Calculated properties

At the HSE06@PBE level, a sheet of WMoO6 shows a calculated direct band gap of 3.871 eV. According to DFT (LDA), MgCd2ZnS4 (Pm) (-1.2% biaxial strain in the (001) plane) has a calculated direct band gap of 1.552 eV. At the HSE06@PBE level, ordered MoS1.75Se0.25 (Pm) (under biaxial strain of -4.5% in the (001) plane) shows a calculated direct band gap of 1.471 eV. According to HSE06@PBE, LuNbO4 (Cmmm) has a calculated direct band gap of 4.329 eV. At the DFT-PBE level, spinel trizirconium tetranitride shows a calculated direct band gap of 0.778 eV. In the lab, Zr3N4 (cubic (c-Zr3N4), I-43d) shows a band gap of 1.6 eV. At the DFT-HSE06 level, stannite-type Cu2HgSnSe4 shows a calculated direct band gap of 0.283 eV. When Cu2HgSnSe4 (I-42m) is measured, the band gap is 0.17 eV (stannite, 300 K, direct). According to PBEsol0, defect chalcopyrite cadmium indium telluride has a calculated direct band gap of 2.082 eV. In the lab, it shows a smallest direct gap of 1.25 eV. According to r2SCANh, lead aluminum zirconium oxide (PbAl2ZrO6) (R32) has a calculated direct band gap of 3.956 eV. At the DFT-PBE level, GaAl4As5 (R3m) (+3.6% biaxial strain in the (0001) plane) shows a calculated direct band gap of 0.478 eV. At the DFT-PBEsol level, half-Heusler ScNiBi (F-43m) (under biaxial strain of -1.6% in the (001) plane) (remark: doubtful: the gap is so narrow that the bands may be crossed or inverted) shows a calculated direct band gap of 1.055 eV. At the PBE0 level, CuTaS3 (Pnma) (+1.2% biaxial strain in the (001) plane) shows a calculated direct band gap of 1.953 eV. In experiments on unstrained CuTaS3 (Pnma), the band gap is 1.24 eV (photoluminescence). According to DFT-HSE06, ordered Sn0.1Si0.4Ge0.5 (I-4m2) (biaxially strained by -3.6% in the (001) plane, cell otherwise fixed) (remark: doubtful: the step to a band edge, which was taken from another method's bands, may not hold here) has a calculated direct band gap of 0.826 eV. At the HSE06@PBE level, magnesium cadmium zinc telluride (Mg2Cd3ZnTe6) (C222) (+0.5% axial strain in the [100] direction) shows a calculated direct band gap of 1.980 eV. According to GW (G₀W₀@PBE), layered alpha-lithium metaaluminate (under biaxial strain of +1.5% in the (0001) plane) has a calculated direct band gap of 8.925 eV. At the GW (G₀W₀@PBE) level, 1T-tin(IV) selenide (P-3m1) (-3% axial strain in the [1-100] direction) shows a calculated direct band gap of 1.609 eV. In the lab, unstrained SnSe2 (CdI2 type, P-3m1) shows a smallest direct gap of 1.62 eV (single crystal, 300 K, forbidden direct transitions, optical absorption edge). At the DFT-r2SCAN level, tantalum vanadium oxide (TaVO5) (P21/m) shows a calculated direct band gap of 2.000 eV. At the PBE0@PBE level, Mg3CTe (Pm-3m) (+1.6% biaxial strain in the (001) plane, other dimensions held) shows a calculated direct band gap of 2.031 eV. According to PBE0@PBE, tantalum niobium oxide (TaNbO5) (P21/m) (under biaxial strain of -3% in the (001) plane) has a calculated direct band gap of 4.892 eV. According to mBJ, Zn2SnGeO6 (R3) has a calculated direct band gap of 3.005 eV. At the SCAN level, a sheet of WMoTe4 shows a calculated direct band gap of 1.324 eV. At the PBE0@PBE level, Ge2SiN4 (Cc) (-4.5% biaxial strain in the (010) plane) shows a calculated direct band gap of 4.956 eV. According to DFT (LDA), zirconium oxide (ZrO2) (P42/nmc) (at the lattice parameters of SnO2) has a calculated direct band gap of 4.050 eV. Experimentally, ZrO2 (tetragonal, P42/nmc) has a smallest direct gap of 5.87 eV (film, nanostructure, 5 nm layers in Al2O3 nanolaminate, Al2O3 absorption subtracted, optical transmission and reflection). According to r2SCAN+rVV10, monoclinic aluminium niobate has a calculated direct band gap of 4.340 eV. At the DFT-HSE06 level, ordered PbS0.75Se0.25 (R-3m) shows a calculated direct band gap of 0.743 eV. According to PBE0@PBE, sinoite (disilicon dinitride oxide) has a calculated direct band gap of 7.143 eV. At the GFN1-xTB (tight binding) level, GeSi4C5 (R3m) shows a calculated direct band gap of 2.836 eV. At the DFT-PBEsol level, BaMgF4 (R-3m) shows a calculated direct band gap of 5.779 eV. As measured, BaMgF4 (Cmc21) has an optical gap of 9.5 eV (absorption onset from transmission and excitation spectra). At the DFT-HSE06 level, a sheet of W2S3Se (+4% uniaxial strain along a shortest lattice vector) shows a calculated direct band gap of 2.052 eV. According to TPSS, GaAlAsSb (Pmm2) has a calculated direct band gap of 0.440 eV. At the r2SCAN+D3(BJ) level, tin magnesium oxide (Sn5MgO6) (P4mm) (under biaxial strain of +0.8% in the (001) plane) shows a calculated direct band gap of 1.674 eV. At the HSE06@PBE level, KYHf2O6 (P4/mmm) shows a calculated direct band gap of 5.240 eV. At the DFT-PBE level, HfSiO4 (F-43m) shows a calculated direct band gap of 4.814 eV.